Experiment gives RuP4 (P-1) a volume of 15.44 Å³/atom (diffraction). Within OFR2, beta-RuP4 (P-1) is found to have a mean atomic volume of 15.5 Å^3/atom.